Calculated properties

According to PET-OMat-S (machine-learned potential), hexagonal As1 Sc2 Te1 (P6_3/mmc, no. 194) ((0001) plane strained biaxially by -2%) has a lowest optical phonon at the zone centre (negative if imaginary) of 78.72 cm⁻¹. According to DFT (LDA), rhombohedral Cl6 Cu2 Sn1 (R3, no. 146) has a theoretical band gap of 0.71 eV. According to HSEsol, hexagonal N1 Sc1 Zr1 (P-6m2, no. 187) has a volume of 15.5 Å³ per atom. According to optB88-vdW, β-selenium(IV) oxide ((001) plane strained biaxially by +0.8%) has an energy relative to the unstrained cell of 0.316 meV/atom and a mean in-plane stress, positive in tension of 0.580 GPa. According to MGGAC, GaAlAsSb (R3m) (-3% biaxial strain in the (0001) plane) has a theoretical band gap of 0.85 eV. At the r²SCAN+D4 level, zinc-blende gallium(III) nitride ((110) plane strained biaxially by +2.4%) shows a lowest optical phonon at the zone centre (negative if imaginary) of 507.1 cm⁻¹, a mean electronic relative permittivity of 5.658 and a long-wavelength refractive index (mean over directions) of 2.379. Experiment gives unstrained GaN (zinc blende, F-43m) an electronic permittivity of 5.35 (single crystal, 300 K). Experiment gives unstrained GaN (zincblende, F-43m) a refractive index of 2.5 (at 413 nm). At the PET-OMat-S (machine-learned potential) level, trigonal As2 La1 Mg2 (P-3m1, no. 164) shows a bulk modulus of 63 GPa. At the DFT-HSE06 level, chalcopyrite BeSiN2 (I-42d) (at 7.5 GPa) shows a theoretical smallest direct gap of 4.894 eV. According to evGW@r²SCAN, monoclinic In1 S1 Sb3 Se4 Te1 (Cm, no. 8) has a theoretical band gap of 0.74 eV. At the DFT-PBEsol level, monoclinic Br1 Cl4 I1 Tl2 Zr1 (Cm, no. 8) shows a volume of 30.6 Å³ per atom. At the DFT-r2SCAN level, hexagonal Al1 Hg1 Se1 (P-6m2, no. 187) shows a volume of 28.1 Å³ per atom. At the GW (G0W0 from r²SCAN) level, Sn3Si5 (I-42m) shows a theoretical band gap of 1.00 eV. According to PET-OMat-S (machine-learned potential), rock-salt indium(III) arsenide (Fm-3m, no. 225) ((001) plane strained biaxially by +2%) (remark: without LO-TO splitting) has a top optical phonon of 116 cm⁻¹. As measured, unstrained InAs (zincblende, F-43m) has a highest zone-centre phonon of 217.4 cm⁻¹ (300 K, polarized micro-Raman). At the DFT-PBEsol level, Cd4STe3 (Pmm2) shows a lowest optical phonon at the zone centre (negative if imaginary) of 31.75 cm⁻¹, a mean lattice thermal conductivity at 300 K of 3.912 W/(m K) and a mean lattice thermal conductivity at 300 K with a single isotope of each element of 3.961 W/(m K). At the DFT-r2SCAN level, rhombohedral Ag1 I6 Na1 Sn2 (R3, no. 146) shows an energy of formation of -0.79 eV per atom. At the DFT-PBEsol level, LaAg5 (P6/mmm) shows an energy of formation of -0.16 eV per atom.